Computed values

HSE predicts that a neutral K_Ag center in Rb2KAg3Sb2 in R-3m (supercell size: 32 atoms) has a calculated widest band gap in the vicinity of the Fermi level of 0.897 eV and a calculated E_LUMO − E_HOMO of 0.897 eV. r²SCAN predicts that an I_S center (next to 2 Cu and 2 Zr) in a sheet of Cu2ZrS3 (substitution level 1/18) (remark: doubtful) has a work function φ of 4.5 eV. MACE-MPA-0 (machine-learned potential) gives Hf3ZrP3O in Imma a formation energy of -1.5 eV per atom. SG4 predicts that the (110) surface of YZn2Ge2 in Cmcm (7.8 Å film) (remark: doubtful: it includes the strain energy of another functional's geometry) has a γ_surf of 1.3 J/m². r²SCAN gives a neutral V_P center in BaSrPBr in R3m (supercell size: 28 atoms) a mean outward relaxation of the nearest neighbours around the defect of 0.077 Å and a greatest distance moved by any host atom of 0.095 Å. optPBE-vdW gives a neutral H_i center in HfTi2C2N in I4mm (supercell size: 30 atoms) a density of states within about 0.4 eV of the Fermi energy of 0.279 states/eV per atom. r²SCAN gives a Bi_Ge center in CuTiGe in I4/mmm (substitution level 1/18) an energy of substitution of 1.9 eV. r²SCAN predicts that a Bi_In center in Ti3InN in Pm-3m (substitution level 1/8) (remark: doubtful: the moment doesn't fit the electron count, so bands are partly filled on this k-mesh) has a calculated E_LUMO − E_HOMO of 0.000 eV. EAM (force field) predicts that W2Cu5Pt7Ni2 in I-42m (remark: doubtful: it relaxed to a cell whose proportions differ from the given one's by over 8%) has a bulk modulus B0 of 197 GPa. GGA-PBEsol predicts that a (0001) film of V2Ru (≈13-Å-thick layer, film plane {111} in the underlying cubic frame, outermost V exchanged for Ta) has a mean nearest-neighbor separation of 2.529 Å, a thickness between the outermost atoms of 12.46 Å and a minimum distance d_min from a substitution site to any atom in the rest of the slab of 2.554 Å. GGA-PBEsol gives the (100) SrTe3 surface in P-42_1m (15.5 Å thick layer) a γ_surf of 0.2 J/m². GGA-PBEsol predicts that Al3Pt2 in P-3m1 has a density of states within about 0.4 eV of the Fermi energy of 0.194 states/eV per atom. MS0 gives Ca3HfSn2N6 in C2/m an electron effective mass of 0.24 mₑ. GGA-PBEsol predicts that the (100) surface of K3InBr4 in I4/mmm (16.3 Å film) has a valence band maximum below the vacuum level of 4.4 eV. DFT-LDA predicts that a P_Se center (next to 1 As and 1 Se) in arsenic pentaselenide in Fdd2 (substitution level 1/20) (remark: doubtful) has a total magnetization of the cell of 1 μB and a largest local spin magnetic moment μ_spin of 0.618 μB. PBEsol+DMFT predicts that a Pt_Cu center in TiWNiCu in P4mm (substitution level 1/8) has a largest long-lived d-shell local moment in the paramagnetic state of 0.298 μB and a largest instantaneous d-shell magnetic moment of 1.667 μB. HSE gives the (11-20) GaB2P2Sb surface in P3m1 (3.6 Å thick layer) a calculated minimum direct energy gap of 2.071 eV. r²SCAN gives the (110) NbAu surface in P4/mmm (10.0 Å thick layer) a mean nearest-neighbor separation of 2.818 Å, a z_max − z_min of the slab's atomic positions of 8.043 Å and a shortest interatomic distance d_min of 2.757 Å. MS-B86bl gives a neutral Te_Sc center (next to 6 Sb) in Sc3Sb2Te in P6_3/mmc (vs. pure elements, 48 atoms/cell) (remark: doubtful: it includes the strain energy of another functional's geometry) a defect formation energy of 4.5 eV. r²SCAN+rVV10+SOC gives Y2Cu2O5 in C2/m a volume per atom of 12 Å³ per atom. When Y2Cu2O5 (Pna21) is measured, the volume is 13.14 Å³/atom (diffraction). HSE predicts that SrRhF6 in R-3m has a largest local spin magnetic moment μ_spin of 0.747 μB. PET-OMAD-S (machine-learned potential) predicts that HfTiC2 in Pmmn has an arithmetic mean of the Voigt and Reuss shear moduli of 164.0 GPa, a VRH-averaged elastic modulus E of 401.9 GPa, a Poisson's ratio (Hill) of 0.225, a polycrystalline longitudinal sound velocity of 7.035 km s⁻¹, a polycrystalline shear wave velocity of 4.189 km s⁻¹ and a Debye temperature ΘD from the average sound velocity of 618.5 K. r²SCAN gives Ga5P2As2Sb in C2 a softest optical mode frequency at q = 0 (negative if unstable) of 90.07 cm⁻¹. r²SCAN gives a Sc_Ca center in CaTiNbIr2 in I-4m2 (substitution level 1/5) an energy of substitution of 0.0 eV.